Computed values

Within GGA-PBE, orthorhombic BFeNi (Ima2, orthorhombic) (at 8 GPa) is found to have a net magnetization of 0.68 μB/atom.
orthorhombic K2O4VZn (Cmc21, orthorhombic) was studied in r²SCAN, where its net magnetization equals 0.12 μB/atom.
Within r²SCAN, L10 FePt (P4/mmm, tetragonal) is found to have a net magnetization of 1.75 μB/atom. When it is measured, the net moment is 1.7 μB/atom.
trigonal LuO6ScTi2 (P-3m1, trigonal) (+2.4% biaxial strain in the (10-10) plane) was studied in GGA-PBE, where its net magnetization equals 0.09 μB/atom.
Within WC, cubic Ag2CoRu (Fm-3m, cubic) is found to have a net magnetization of 0.84 μB/atom.
Within WC, orthorhombic Se8Ti2VW (Cmm2, orthorhombic) is found to have a net magnetization of 0.14 μB/atom.
Within GGA-PBE, a sheet of VSeTe (-0.5% biaxial strain in its plane) is found to have a net magnetization of 0.33 μB/atom.
Within r²SCAN, orthorhombic Fe2O8WZr (Amm2, orthorhombic) (remark: not the ground state) is found to have a net magnetization of 0.83 μB/atom.
Within r²SCAN, hexagonal Cl3Gd (P63/m, hexagonal) (+2% uniaxial strain along [0001]) is found to have a net magnetization of 1.75 μB/atom. Measurements on unstrained Cl3Gd (P63/m) find a saturation moment per atom of 1.75 μB.
Within DFT-LDA, orthorhombic O4RuTa (Cmmm, orthorhombic) is found to have a net magnetization of 0.12 μB/atom.
TiCrSe2 (P-3m1) (on the lattice of TiCrS2) was studied in GGA-PBEsol, where its net magnetization equals 0.68 μB/atom.
rhombohedral Co8MoNb2Ta (R3m, rhombohedral) (-1% biaxial strain in the (0001) plane) was studied in GGA-PBEsol (remark: doubtful), where its net magnetization equals 0.05 μB/atom.
Within GGA-PBEsol, cubic CrRh3 (Pm-3m, cubic) is found to have a net magnetization of 0.29 μB/atom.
Within PW91, cubic Fe3In (Pm-3m, cubic) (on the lattice of Pt3In) is found to have a net magnetization of 1.94 μB/atom.
monoclinic PtTe4V (P2/m, monoclinic) (+1.5% biaxial strain in the (100) plane) was studied in PBE+D3(BJ), where its net magnetization equals 0.28 μB/atom.
Ba3ScCoO6 (R-3c) was studied in r²SCAN, where its net magnetization equals 0.00 μB/atom.
orthorhombic Fe2Mn2O7 (Fdd2, orthorhombic) was studied in PBE+U, where its net magnetization equals 0.00 μB/atom.
H2PbRu2As2O10 (C2/m) was studied in r²SCAN (remark: not the ground state), where its net magnetization equals 0.12 μB/atom.
Within PBE+U, hexagonal Al3GdNi2 (P6/mmm, hexagonal) is found to have a net magnetization of 0.40 μB/atom.
Mn4InAlB4 (Cmmm) was studied in LAK, where its net magnetization equals 1.10 μB/atom.
Within DFT-LDA, tetragonal Co3Fe5Pt2 (P4/mmm, tetragonal) is found to have a net magnetization of 1.91 μB/atom.
Within GGA-PBE, rhombohedral ordered MnS0.5Te0.5 (R3m, rhombohedral) (+2.25% shear strain between [0001] and [11-20]) is found to have a net magnetization of 2.42 μB/atom.
orthorhombic B4GdRe (Pbam, orthorhombic) was studied in PBE+U, where its net magnetization equals 1.17 μB/atom.
Within LAK, rhombohedral CrHfNO (R3m, rhombohedral) (on the lattice of HfTiNO) is found to have a net magnetization of 0.25 μB/atom.
tetragonal AgF4NiTl (I4mm, tetragonal) (on the lattice of TlNaNiF4) was studied in GGA-PBEsol, where its net magnetization equals 0.29 μB/atom.
Within r²SCAN, Rb4HgNi3F12 (R-3m) is found to have a net magnetization of 0.30 μB/atom.
Co2Ir (I4/mmm) (at 2.5 GPa) was studied in GGA-PBEsol, where its net magnetization equals 0.00 μB/atom.
rhombohedral Co3Mn2S2 (R-3m, rhombohedral) (-4.5% biaxial strain in the (0001) plane, other dimensions held) was studied in GGA-PBE, where its net magnetization equals 1.01 μB/atom.
Within GGA-PBEsol, spinel Cr2FeO4 (+2% uniaxial strain along [110], other dimensions held) is found to have a net magnetization of 0.29 μB/atom. In the lab, unstrained Cr2FeO4 (spinel, Fd-3m) shows a saturation moment per atom of 0.11 μB.
Within WC, Fe3TlTe3 (P63/m) is found to have a net magnetization of 0.86 μB/atom.
tetragonal F6K2MnNa (I4/mmm, tetragonal) (-1.2% biaxial strain in the (001) plane) was studied in GGA-PBE, where its net magnetization equals 0.40 μB/atom.
Within DFT-LDA, hexagonal Fe5Si3 (P63/mcm, hexagonal) is found to have a net magnetization of 0.96 μB/atom. When Fe5Si3 (P63/mcm) is measured, the saturation moment per atom is 0.606 μB (D8_8 (Mn5Si3 type), 0 K).